Computed values

With DD-RSH-CAM, we obtain for triclinic Al2Rb2SSe3 in P1 (1 GPa) a computed E_g (direct) of 4.861 eV. With DFT-r2SCAN, we obtain for rhombohedral Hg2Mg2S3Te in R3m (remark: doubtful: the gap is so narrow that the bands may be crossed or inverted) a computed E_g (direct) of 0.141 eV. Calculations on double perovskite Ba2CdWO6 in Fm-3m (at 12 GPa) with DFT-PBEsol yield a computed E_g (direct) of 3.208 eV. Calculations on Cd5Be2Se2Te5 in R3m with DFT-r2SCAN yield a computed E_g (direct) of 1.053 eV. With DFT-HSE06, we obtain for orthorhombic Ba4BiI5 in Immm (+2.25% shear, axes [010] and [001]) a computed E_g (direct) of 1.879 eV. Calculations on orthorhombic CdMg3O4 in Pmm2 with HSE03 yield a computed E_g (direct) of 3.060 eV and a median optical transition energy of 9.688 eV. With HSE06+D3, we obtain for InSeI in P3m1 a computed E_g (direct) of 2.556 eV. Calculations on tetragonal Cs4CuKO2S in P4/mmm with DFT-HSE06 yield a computed E_g (direct) of 2.202 eV. Calculations on ZrS3 in Cmcm (+1.5% uniaxial strain along [001], other dimensions held) with HSE06+D3 yield a computed E_g (direct) of 1.978 eV, a hole effective mass (harmonic mean over directions) of 0.985 m₀, a strain energy of 2.063 meV atom⁻¹ and a longitudinal stress in uniaxial tension (+) or compression (−) of 2.158 GPa. As measured, unstrained ZrS3 (P21/m) has a hole mass of 0.49 m_e (along a, nano-ARPES). As measured, unstrained ZrS3 (ZrSe3 type, P21/m) has a smallest direct gap of 2.57 eV (single crystal, E perpendicular to b, optical absorption). Calculations on a 2D sheet of SeSn2Te (ε_biax = -1.2% in plane) with DFT-PBEsol yield a computed E_g (direct) of 0.515 eV. With DD-r2SCANH, we obtain for triclinic C22H24O4 in P-1 a computed E_g (direct) of 5.183 eV. With rev-vdW-DF2, we obtain for monoclinic AuO2P in Pm (remark: doubtful: the gap is so narrow that the bands may be crossed or inverted) a computed E_g (direct) of 1.319 eV.